According to PBEsol, FeCo3Si2 (space group C2/m) (at 10 GPa) has a net magnetization of 0.58 μ_B/atom.

At the r2SCAN level, CoNi2Cu2Al5 (space group P4mm) shows a net magnetization of 0.08 μ_B/atom.

At the PBEsol level, MnPt3 (space group P4/mmm) (+1.6% biaxial strain in the (001) plane) shows a net magnetization of 0.00 μ_B/atom. Experiment gives unstrained MnPt3 (Cu3Au type, Pm-3m) a saturation moment per atom of 1.03 μB (77 K).

According to PBEsol+SOC, PuCd3 (space group Pm-3m) (remark: not the ground state) has a net magnetization of 0.00 μ_B/atom.

According to LDA (VWN), UAsSe (space group I4/mmm) has a net magnetization of 0.68 μ_B/atom. As measured, UAsSe (P4/nmm) has a saturation moment per atom of 0.43 μB (4.2 K, spontaneous moment from easy-axis magnetisation).

At the HISS level, AgMnTiSe4 (space group Imma) shows a net magnetization of 0.00 μ_B/atom.

According to r2SCAN, Fe4Co3 (space group I4/mmm) (at 16 GPa) has a net magnetization of 2.35 μ_B/atom.

According to LDA+U, O'3-NaNiO2 (space group C2/m) (+1.5% biaxial strain in the (001) plane, other dimensions held) has a net magnetization of 0.25 μ_B/atom.

According to MS2, CsKVF2Br4 (space group I-4m2) has a net magnetization of 0.11 μ_B/atom.

At the rev-vdW-DF2 level, MnO4 (space group P2/m) (spins alternating (010) planes) shows a net magnetization of 0.00 μ_B/atom.

At the r2SCAN+rVV10 level, ScCr2B6 (space group P6/mmm) shows a net magnetization of 0.41 μ_B/atom.

According to MS2, MnCN2 (space group R-3m) has a net magnetization of 0.00 μ_B/atom.

At the MS2 level, SrCaFeN2 (space group C2/m) (-2.25% uniaxial strain along [100], other dimensions held) shows a net magnetization of 0.00 μ_B/atom.

At the LAK level, Sr2SnRuO6 (space group C2/m) shows a net magnetization of 0.20 μ_B/atom.

According to mTASK, NdHI2 (space group R3m) (remark: not the ground state) has a net magnetization of 0.75 μ_B/atom.

According to HSE06, VCo (space group P4/nmm) (remark: doubtful) has a net magnetization of 0.55 μ_B/atom.